DFT results

Cu3Ga2Al [P4/mmm]; DFT-HSE06; volume 13.7 Å³ per atom
R-Nb2O5 [C2/m], +2% [010] uniaxial strain, lateral dimensions fixed; DD-r²SCANH; calculated smallest direct gap 5.080 eV [observed: unstrained Nb2O5 (orthorhombic T-phase, Pbam): band gap = 3.42 eV (powder, UV-vis spectroscopy)]
TaIrCoAl [R3m]; r²SCAN+rVV10; net magnetic moment 0.00 μB per atom
orthorhombic ordered Sc0.4Ga0.6N [Imm2]; HSE06+BSE; binding energy of the lowest direct exciton 0.256 eV; refractive index at 589 nm with excitons 2.509
tetragonal Ti3HfCN3 [I4mm]; DFT-r2SCAN; density of states within about 0.2 eV of the Fermi level 0.340 states/eV per atom
rhombohedral H4SnNBr3 [R3]; DFT-PBEsol; elastic Debye temperature 153.8 K
monoclinic Pb4Cd2Se3Te3 [Cm]; SevenNet-l3i5 (machine-learned potential); lowest optical phonon at the zone centre (negative if imaginary) 13.85 cm⁻¹
orthorhombic Cu3TaS2Te2 [Cmm2], -1.5% uniaxial strain parallel to [010]; DFT-r2SCAN; calculated band gap 1.44 eV
anatase HfO2 [I41/amd], -1% uniaxial strain along [001]; BEEF-vdW; volume 14.2 Å³ per atom [observed: unstrained HfO2 (P21/c): volume = 11.53 Å³/atom (diffraction)]
TiS [P63/mmc]; DFT-r2SCAN; volume 14.8 Å³ per atom [observed: volume = 15.18 Å³/atom (diffraction)]
Sr2Cr3As2O2 [I-4m2], -3% biaxial strain in the (001) plane, other dimensions held; HSEsol; calculated band gap 0.00 eV
L12 TaCo3, ε_biax = +1.5% in the (001) plane; DFT-PBEsol (remark: without LO-TO splitting); highest zone-center phonon frequency 258 cm⁻¹
trigonal MgCd3S3Se [P3m1], ε_biax = +2.4% in the (0001) plane; DFT-r2SCAN; energy relative to the unstrained cell 8.103 meV/atom; mean in-plane stress, positive in tension 2.071 GPa
orthorhombic Fr2Mn2BrCl5 [Amm2]; DFT-PBEsol (remark: not the ground state); bulk modulus 16 GPa
Na3MnH6 [R-3]; B3PW91; net magnetic moment 0.20 μB per atom
trigonal PtCu2Al2 [P3m1]; DFT-HSE06; formation energy -0.53 eV per atom